DFT results

| crystal | symmetry | case | measured | functional | remark | result |
|---|---|---|---|---|---|---|
| In3GaSbAs3 | Amm2 | - | - | SOGGA11 | - | volume 28.9 Å³ per atom |
| ZrAuZn$_{2}$ | Fm$\bar{3}$m | - | - | MACE-MPA-0 (machine-learned potential) | - | volume 16.9 Å³ per atom |
| Sr2CuAgF8 | Fmmm | - | - | DFT-LDA | doubtful: it includes the strain energy of another functional's geometry | mixing enthalpy with respect to I4/mcm SrAgF$_{4}$ and I4/mcm SrCuF$_{4}$ 9.529 meV per atom |
| fluorite cerium(IV) oxide | - | +2.4% [110] uniaxial strain | unstrained CeO2 (cubic fluorite, Fm-3m): highest zone-centre phonon 462 cm⁻¹ (powder, Raman spectroscopy) | DFT (PBEsol) | without LO-TO splitting | top zone-centre optical mode 439 cm^-1 |